Simulation summary

InAgLaMg (No. 216), (110)-oriented surface, 12.9 Å thin film / optB86b-vdW (remark: doubtful: it includes the strain energy of another functional's geometry) / surface energy σ: 0.97 J m-2
PtTaZrGe2 (No. 8) / hybrid DFT (HSE06) / formation energy: -0.69 eV atom⁻¹
SnZr4C2Se (No. 187), (11-20)-oriented surface, 5.1 Å thin film / DFT (PBEsol) / DOS near E_F (about ±0.2 eV): 0.590 states/eV per atom
Fe3MoHf2 (No. 166), neutral Fe-on-Hf antisite defect, 24-atom host supercell, chemical potentials taken from the elemental phases / hybrid DFT (HSE06) (remark: not the ground state; doubtful: it includes the strain energy of another functional's geometry) / energy of formation: 0.91 eV
Cu2Pd2Ba3 (No. 12) / hybrid DFT (HSE06) / calculated band gap E_g: 0.00 eV
Pt4ZrHfSc2La2 (No. 21) / optB88-vdW / average volume per atom: 23.2 Å³ per atom
wurtzite GaP (P63mc), Bi substituting for Ga, 6.25% Bi / hybrid DFT (HSE06) / lattice constant a: 3.903 Å / lattice parameter c: 6.395 Å / average bond length at the dopant site (4 nearest neighbors): 2.717 Å / volume change per atom: 3.163 %
Ag3PtF7 (Cm), neutral Pt interstitial, 33-atom cell, from the pure elements / hybrid DFT (HSE06) (remark: doubtful: it includes the strain energy of another functional's geometry) / energy of formation: 2.02 eV
Ta4HfC3N (No. 8) / PET-OMAD-S (machine-learned potential) / average volume per atom: 12.1 Å³ per atom
SnAu2In2 (No. 164), Ga-on-Au substitution, substitution level 1/12 / HSE12s / DOS near E_F (about ±0.4 eV): 0.374 states/eV per atom
Mg2La2Sb2N (I4/mmm) / PET-OMAD-S (machine-learned potential) / formation energy: -1.01 eV atom⁻¹
SnPb4S5 (No. 166), (11-20)-oriented surface, 8.3 Å thin film / DFT (r2SCAN) / calculated band gap E_g: 1.27 eV; vs experimental value: bulk Pb0.8Sn0.2S (alloy, Pnma): band gap = 1.22 eV (295 K, diffuse reflectance)
Ti5TaSb2 (P-4m2), neutral Ti vacancy (site 2 of 2), 32-atom cell / DFT (r2SCAN) / average outward displacement of the defect's nearest neighbors: 0.014 Å / largest displacement of a host atom: 0.192 Å
SrS2 (No. 15), neutral vacancy on the Sr sublattice, 24-atom cell, Sr-rich growth conditions / r2SCAN+D3(BJ)-ATM / energy of formation: 7.16 eV
Ag2BaBSe4 (No. 121), C-on-B substitution, substitution level 1/4 / r2SCAN+SOC / DOS near E_F (about ±0.4 eV): 0.310 states/eV per atom
Ba3CaIr2O9 (P-3m1), neutral O vacancy (next to 1 Ir), 30-atom cell / DFT (PBEsol) / DOS near E_F (about ±0.4 eV): 0.512 states/eV per atom / spin polarization near the Fermi level: 3.23 % / total magnetic moment per cell: 4.88 Bohr magnetons / largest on-site spin moment: 0.739 Bohr magnetons
HgCu2GeS2Se2 (No. 5), Te-on-Se substitution, substitution level 1/8 / DFT (r2SCAN) / calculated gap between the highest occupied and lowest unoccupied levels: 0.043 eV
CrSrBaO4 (No. 11), (010)-oriented surface, 5.8 Å thin film / HISS / electron affinity: 1.39 eV
rutile-type IrO2, C-on-O substitution, 3.12% C substitution / hybrid DFT (HSE06) / DOS near E_F (about ±0.4 eV): 0.359 states/eV per atom
W8TaZr3 (No. 156) / r2SCAN+SOC / calculated band gap E_g: 0.00 eV
GaLa2Te (No. 63), (001)-oriented surface, 4.4 Å thin film / hybrid DFT (HSE06) (remark: doubtful: it includes the strain energy of another functional's geometry) / surface energy σ: 0.79 J m-2
NiPd2Te6 (No. 162), neutral vacancy on the Te sublattice, 27-atom host supercell, chemical potentials taken from the elemental phases / DFT (LDA) (remark: doubtful: it includes the strain energy of another functional's geometry) / energy of formation: 1.77 eV
Ni2Nb (No. 139), (001)-oriented surface, 15.6 Å thin film / DFT (r2SCAN) (remark: doubtful: the average over energy may be far from the value at the Fermi level itself, and can even change the other way) / DOS near E_F (about ±0.2 eV): 0.677 states/eV per atom
CeLi2N2 (No. 164), (10-11)-oriented surface, 10.7 Å thin film / DFT (PBEsol) / surface energy σ: 0.77 J m-2
VMoS3Se (No. 25), P-on-S substitution (site 2 of 3), substitution level 1/12 / HSE06+D3(BJ) / DOS near E_F (about ±0.4 eV): 0.261 states/eV per atom
CuPtCo (No. 107) / DFT (LDA) / DOS near E_F (about ±0.2 eV): 1.000 states/eV per atom / average electron speed at the Fermi level: 3.171 10⁵ m/s / spin polarization near the Fermi level: -63.08 % / largest on-site spin moment: 1.653 Bohr magnetons
NbMgCa4O6 (No. 12) / DFT (PBEsol) / formation energy: -2.64 eV atom⁻¹
fluorite-type Sn2Pt (No. 225), Cr-on-Pt substitution, substitution level 1/8 / revTPSS (remark: doubtful) / spin polarization near the Fermi level: -3.87 %
YPt2In (P21/m), (010) surface, 8.7 Å film / hybrid DFT (HSE06) (remark: doubtful: it includes the strain energy of another functional's geometry) / surface energy σ: 1.35 J m-2
TiCoAl5 (P4/mmm), neutral Ti vacancy, 28-atom cell / hybrid DFT (HSE06) / DOS near E_F (about ±0.4 eV): 0.285 states/eV per atom
Ba4SbBiO (I4mm), Te substituting for Sb, 1 in 5 / AK13 / calculated largest eigenvalue gap in the neighborhood of the Fermi level: 1.600 eV / calculated gap between the highest occupied and lowest unoccupied levels: 0.000 eV
IrLa2Ge3 (No. 69), Mn-on-Ir substitution, substitution level 1/4 / SevenNet-0 (machine-learned potential) / ΔE_sub: 1.43 eV